formula & symmetry & case & theory & volume [Å³ per atom] & experiment \\
\hline
ScAlN2 & P4/mmm, No. 123 & under 6 GPa pressure & DFT (PBEsol) & 10 & - \\
CNH6F & R3m, No. 160 & - & HSE06+D3 & 8 & - \\
BaPb2F6 & Immm, No. 71 & - & PET-OMat-S (machine-learned potential) & 19 & - \\
BaAg2SiTe3Se & Cm, No. 8 & - & DFT (PBEsol) & 29 & - \\
AlPbO3 & P-31m, No. 162 & -1% [11-20] uniaxial strain & PET-OMat-S (machine-learned potential) & 16 & - \\
LaZnSi & I41md, No. 109 & - & hybrid DFT (HSE06) & 23 & - \\
CaCo2Si2 & I4/mmm & +1.2% biaxial strain in the (001) plane & DFT (PBEsol) & 15 & - \\
SrHg2Mg2 & I4/mmm & - & HSE12s & 27 & - \\
LaPd2SbAs & Cmcm, No. 63 & - & DFT (PBEsol) & 21 & - \\
antifluorite Na2S & Fm-3m, No. 225 & - & PET-OMAD-S (machine-learned potential) & 23 & volume 23.39 Å³/atom (diffraction) \\
TiPtS2Se2 & P-3m1, No. 164 & under 4.5 GPa pressure & HSE06+D3(BJ) & 18 & - \\
In6GaAs3Sb4 & Cm, No. 8 & under 4 GPa pressure & SOGGA & 28 & - \\
Co2InB2 & Cmmm, No. 65 & - & PET-OMat-S (machine-learned potential) & 10 & - \\
Ca4Te3O & Pm-3m, No. 221 & - & DFT (PBEsol) & 28 & - \\
wurtzite SiGe & - & under 4 GPa pressure & WC & 20 & - \\
In4GaSb5 & I-4, No. 82 & - & DFT (PBEsol) & 33 & - \\
WPt2Cu & P4/mmm, No. 123 & -0.75% equibiaxial strain in (100) & DFT (r2SCAN) & 14 & - \\
HfMoN2 & P312, No. 149 & - & TPSS & 11 & - \\
RbCa2TaO5 & Immm, No. 71 & - & vdW-DF3-opt2 & 15 & - \\
SnSe2 & R-3m & - & rVV10 & 28 & SnSe2 (P-3m1): volume 25.64 Å³/atom (diffraction) \\
CuSn2GaO4 & C2/m & +2% uniaxial strain along [001] & DFT (PBEsol) & 14 & - \\
RbAlPH & P63mc & - & mBEEF & 22 & - \\
Ti2Rh & I4/mmm & -1% biaxial strain in the (100) plane & DFT (r2SCAN) & 15 & - \\
W3Si4 & I4/mmm & - & DFT (PBEsol) & 14 & - \\